compound; space group; functional; calculated bandgap [eV]; experiment
P14SnZn; Pnma, orthorhombic; HSE06; 1.88; band gap = 1.6 eV
Cu2GeI4; C2/m, monoclinic; optB86b-vdW; 1.82; -
AlKNa2O8V2; P-3m1, trigonal; DD-r2SCANH; 6.45; -
Au2Hf; I4/mmm, tetragonal; r2SCAN+rVV10; 0.00; -